zinc-blende SnGe / PET-OMat-S (machine-learned potential) / bulk modulus: 43 GPa
rhombohedral InAgCl2 (R-3m) / PET-MAD-S 1.6 (machine-learned potential) / bulk modulus: 33 GPa
tetragonal ScSr2AsO6 (P4/mmm) / PET-OMAD-S (machine-learned potential) / bulk modulus: 143 GPa
MgCu4O5 (P63mc) / SevenNet-l3i5 (machine-learned potential) (remark: doubtful: it relaxed to a cell whose proportions differ from the given one's by over 8%) / bulk modulus: 115 GPa
alpha-PbO / DFT-LDA / bulk modulus: 33 GPa; vs experiment: bulk modulus 23.1 GPa (powder, high-pressure X-ray diffraction)
tetragonal AgNd2LiSb4 (P-4m2) / PET-OMat-S (machine-learned potential) / bulk modulus: 56 GPa
tetragonal In2PAs (P-4m2) / GFN1-xTB (tight binding) / bulk modulus: 60 GPa
hexagonal SiGe (P-6m2) / DFT-LDA / bulk modulus: 86 GPa
tetragonal NiFe4 (I4/mmm) / MEAM (force field) / bulk modulus: 171 GPa; vs experiment: Fe0.8Ni0.2 (alloy, ε (hcp), P63/mmc): bulk modulus 171.8 GPa (high-pressure phase, extrapolated to zero pressure, diamond-anvil XRD)
trigonal PtSnTe4 (P-3m1) / DFT-LDA / bulk modulus: 65 GPa
hexagonal B2NP (P-6m2) / DFT-LDA / bulk modulus: 95 GPa
B2 RhAl (Pm-3m) / MACE-MPA-0 (machine-learned potential) / bulk modulus: 204 GPa
CdFe2O4 (I41/amd) / DFT (PBEsol) / bulk modulus: 153 GPa
tetragonal Ge4SSe3 (P4/mmm) / DFT (PBE) / bulk modulus: 59 GPa
cubic HgZnAc2 (Fm-3m) / r2SCAN meta-GGA / bulk modulus: 47 GPa
tetragonal Fe3MnN (P4/mmm) / MACE-MPA-0 (machine-learned potential) / bulk modulus: 194 GPa